Calculated properties

Formula, Space group, Case, experiment, Method, Remark, Result
monoclinic O2SnZn, Pm, lattice fixed to that of CdSnO2, -, HSE06@PBE, -, calculated E_g 1.4 eV
2H-CuInO2, P63/mmc, "+3.6% biaxial strain in the (0001) plane, other dimensions held", "unstrained CuInO2 (3-layer polytype, R-3m): highest zone-centre phonon = 678 cm⁻¹ (powder, Raman)", r2SCAN+D3(BJ), without LO-TO splitting, highest Γ-point phonon frequency 680 cm-1
hexagonal AgC6, P6/mmm, lattice fixed to that of CuC6, -, PBEsol, -, D(E) averaged from about 0.2 eV below to about 0.2 eV above E_F 0.247 states/eV per atom
Ga4TeSeS2, P3m1, -, -, r2SCAN+D3(BJ), -, harmonic mean of the directional hole effective masses 0.270 m_e
HfTaNbN3, Imm2, at 16 GPa, -, PBE, -, D(E) averaged from about 0.2 eV below to about 0.2 eV above E_F 0.322 states/eV per atom
TiWO5, I4mm, at 1.5 GPa, -, r2SCAN, -, calculated lowest direct bandgap 1.116 eV
hexagonal ScTi6V, P-6m2, -, -, r2SCAN+rVV10, -, D(E) averaged from about 0.2 eV below to about 0.2 eV above E_F 0.943 states/eV per atom
body-centered cubic wolfram, -, -, bulk modulus = 314 GPa (bcc), r2SCAN, -, compression modulus 331 GPa
TaNO, C2/m, +0.8% uniaxial strain along [100], -, RPBE, -, conduction-band effective mass 1.17 m_e
monoclinic ordered Hf0.25Zr0.5Ti0.25O2, Pm, uniaxially strained by +1% along [001], -, PET-MAD-S 1.6 (machine-learned potential), -, "energy relative to the unstrained structure -0.159 meV atom⁻¹; uniaxial stress (+ tensile, − compressive) 0.142 GPa"
tetragonal Ni2PtSi6, I4/mmm, P = 4.5 GPa, -, PBEsol, -, atomic volume 14 Å³/atom
rhombohedral germanium(II) sulfide (GeS), R3m, (0001)-plane biaxial strain: +1.5%, unstrained GeS (Pnma): volume = 20.54 Å³/atom (diffraction), AM05, -, atomic volume 20 Å³/atom
monoclinic ordered InSe0.75S0.25, Cm, (100)-plane biaxial strain: -3%, -, PET-MAD-S 1.6+D3(BJ) (machine-learned potential), -, energy relative to the unstrained structure 14.83 meV atom⁻¹; average in-plane stress (tensile positive) -3.020 GPa
alpha-Ti, P63/mmc, +0.75% uniaxial strain along [0001], -, PET-OMAD-S (machine-learned potential), without LO-TO splitting, highest Γ-point phonon frequency 216 cm-1
L12 MnPd3, Pm-3m, -, "MnPd3 (tetragonal, I4/mmm): ordered moment = 4.1 μB (for Mn, 77 K)", PBE, -, D(E) averaged from about 0.2 eV below to about 0.2 eV above E_F 0.969 states/eV per atom; Fermi-surface average of v_F 3.249 10⁵ m/s; spin polarisation of the electronic states near the Fermi level -13.21 %; maximum site-projected spin moment 3.838 μ_B
monoclinic O4VW, P2_1/c, -, -, LDA, -, D(E) averaged from about 0.4 eV below to about 0.4 eV above E_F 0.612 states/eV per atom; spin polarisation of the electronic states near the Fermi level 22.74 %; maximum site-projected spin moment 1.364 μ_B
HgZnTe2, P3m1, -, -, PBEsol, without LO-TO splitting, highest Γ-point phonon frequency 172 cm-1
monoclinic ordered Sn0.25Ge0.25Si0.5O2, C2, -, -, HSE06@PBE, -, calculated lowest direct bandgap 5.148 eV
wurtzite aluminium antimonide, -, -, "AlSb (F-43m): shear modulus = 31.9 GPa, Young's modulus = 83 GPa (polycrystal, 298 K)", r2SCAN+D3(BJ)-ATM+SOC, -, G_Hill 31.96 GPa; Young's modulus (Voigt–Reuss–Hill average) 80.85 GPa; c11 104.5 GPa; c12 38.74 GPa; c13 26.85 GPa
BN, F-43m, -2.4% biaxial strain in the (001) plane, "BN (hexagonal (layered), P63/mmc): smallest direct gap = 6.42 eV (film, 300 K, photocurrent excitation spectroscopy)", GW (G0W0 from PBE), -, calculated lowest direct bandgap 11.00 eV
monoclinic AlGa2ScSe6, Cm, P = 3 GPa, -, PBE, -, atomic volume 23 Å³/atom
Sn3Ge2, P4/mbm, -, -, TPSS, doubtful, D(E) averaged from about 0.2 eV below to about 0.2 eV above E_F 0.522 states/eV per atom
hexagonal MgNa2Sn, P6_3/mmc, (0001)-plane biaxial strain: -1.5%, -, PBEsol, without LO-TO splitting, highest Γ-point phonon frequency 226 cm-1
tetragonal CoGaNiTi, P4mm, -, -, PBE, -, atomic volume 13 Å³/atom